compound	space group	system	theory	remark	result	observed
cubic Rb3Bi	Fm-3m	-	SCAN	-	calculated E_g^dir 0.576 eV	-
PbMgSeTe	P3m1	on the lattice of PbCdSeTe	GGA-PBEsol	-	average distance from each atom to its closest neighbor 2.787 Å; average Mg-site bond length (4 nearest neighbors) 2.680 Å	-
TaVO4	Cmmm	-	GGA-PBE	-	formation energy per atom -2.56 eV per atom	-
monoclinic RbTaO3	-	+3.6% uniaxial strain along [010]	PET-OMAD-S (machine-learned potential)	-	average volume per atom 16.8 Å³/atom	unstrained RbTaO3 (C2/m): volume = 16.53 Å³/atom (diffraction)
Sr4VTaO8	Cmmm	-	PBE+U	-	maximum site-projected spin moment 1.820 μB	-
GaNO4	I-4	-	GGA-PBEsol	-	K_0 55 GPa	-
CuAg3O2	R-3m	-	GGA-PBE	-	formation energy per atom -0.19 eV per atom	-
Ta5NbN6	Imm2	-	PET-OMat-S (machine-learned potential)	without LO-TO splitting	highest optical phonon frequency at Γ 672 cm^-1	-
ReRu2Si	Fm-3m	-	GGA-PBE	without LO-TO splitting	highest optical phonon frequency at Γ 216 cm^-1	-
Si3Ge5	P-43m	+1% biaxial strain in the (001) plane, other dimensions held	GGA-PBE	-	strain energy per atom 2.382 meV/atom; direction-averaged in-plane stress σ_ip (positive for tension) 1.651 GPa	-
RhCo4Ni	P3m1	-	GGA-PBEsol	-	average volume per atom 11.1 Å³/atom	-
MnCoB2	Pmn21	-0.5% uniaxial strain along [100]	DFT-LDA	-	N(E) within ~0.2 eV of E_F 0.474 states/eV per atom; spin polarization near the Fermi level -49.27 %; maximum site-projected spin moment 1.835 μB	-
Ge3S2Se	P-3m1	-	DFT-LDA	-	average volume per atom 19.4 Å³/atom	-
CuAgIn5Sn	P4mm	at 0.5 GPa	DFT-LDA	doubtful	N(E) within ~0.2 eV of E_F 0.357 states/eV per atom	-
MgCdSnGeO6	R3	-3% biaxial strain in the (0001) plane	GGA-PBEsol	-	hole effective mass (harmonic mean over directions) 1.635 m₀; strain energy per atom 24.24 meV/atom; direction-averaged in-plane stress σ_ip (positive for tension) -11.94 GPa	-
Pb2HfTiO6	P4mm	+1.5% biaxial strain in the (100) plane	r²SCAN	-	average volume per atom 13.8 Å³/atom	-
ScAlO3 perovskite	-	-1.5% biaxial strain in the (010) plane	GGA-PBEsol	-	average volume per atom 9.1 Å³/atom	unstrained ScAlO3 (Pnma): volume = 9.30 Å³/atom (293 K, diffraction)
GaAlBi2	P-4m2	-	GGA-PBE	doubtful	VRH shear modulus G 15.75 GPa; Hill Young's modulus E_H 41.38 GPa; C11 55.33 GPa; C12 29.38 GPa; C13 27.19 GPa; C33 55.07 GPa	-
VB2	P63/mmc	-	MACE-MPA-0 (machine-learned potential)	-	average volume per atom 8.4 Å³/atom	VB2 (P6/mmm): volume = 7.82 Å³/atom (diffraction)
Cs2Sn2Cl3Br3	Pmm2	-	MS2	-	calculated E_g^dir 0.984 eV	CsSnCl1.5Br1.5 (alloy, Pm-3m): band gap = 2.26 eV (diffuse reflectance)
In2Ga3Sb5	R3m	on the lattice of In2Al3Sb5	GGA-PBE	-	calculated E_g 0.00 eV	unstrained Ga0.6In0.4Sb (alloy, F-43m): band gap = 0.4 eV (polycrystal, 300 K, electrical and optical)
Ba3In2O6	I4/mmm	+1.2% uniaxial strain along [001]	GGA-PBEsol	-	strain energy per atom 0.852 meV/atom; applied uniaxial stress (σ > 0 for tension) 1.482 GPa	-
double perovskite Cs2NaLaCl6	-	-	RPBE	-	VRH shear modulus G 8.63 GPa; Hill Young's modulus E_H 22.35 GPa; C11 32.81 GPa; C12 10.79 GPa; C44 7.33 GPa	-
KInTi2O6	I-42m	at 4 GPa	GGA-PBE	-	average volume per atom 11.4 Å³/atom	-
HgZnSeTe	R3m	-	PET-OMAD-S+D3(BJ) (machine-learned potential)	-	lowest ω_opt(Γ) (< 0 if imaginary) 24.89 cm^-1	-
B3 AlSb	-	+3% biaxial strain in the (001) plane	PBE0@PBE	-	calculated E_g^dir 2.610 eV	unstrained AlSb (F-43m): smallest direct gap = 2.39 eV (extrapolated to 0 K)
Sn2SSe3	P-3m1	-	MACE-MPA-0+D3(BJ) (machine-learned potential)	-	average volume per atom 24.9 Å³/atom	-
MgSc2HfO6	P-3m1	on the lattice of MgAl2HfO6	HSE03	-	calculated E_g 4.35 eV	-
InGaAlSb3	Cm	Cm order with 57% unlike pairs	PET-OMat-S (machine-learned potential)	-	VRH shear modulus G 23.14 GPa; Hill Young's modulus E_H 58.70 GPa; highest Γ-point phonon frequency of the simulation cell 297.9 cm^-1; relative energy vs. the Cm ordering with 71% heteroatomic pairs 4.767 meV/atom; Hill-averaged Poisson ratio 0.269; empirically estimated Vickers hardness 3.494 GPa	-
Cs2ClBr	P4/mmm	-	GGA-PBE	without LO-TO splitting	highest optical phonon frequency at Γ 112 cm^-1	-
Sc3Al2N5	Immm	-	GGA-PBEsol	-	hole effective mass (harmonic mean over directions) 0.408 m₀; VRH shear modulus G 161.4 GPa; Hill Young's modulus E_H 391.5 GPa	-
Sr2HfTiO6	Amm2	-	GGA-PBEsol	-	lowest ω_opt(Γ) (< 0 if imaginary) 73.05 cm^-1	-